First-principles data

Formula	Space group	Functional	Result	experimental value
NiMn	Amm2	PBE	DOS within ~0.4 eV of E_F 1.237 states/eV per atom; maximum site-projected spin moment 2.089 μB	-
magnesia	P4₂/mnm	PET-MAD-S 1.6 (machine-learned potential)	cell volume per atom 12 Å³/atom	MgO (Fm-3m): volume = 9.34 Å³/atom (300 K, diffraction)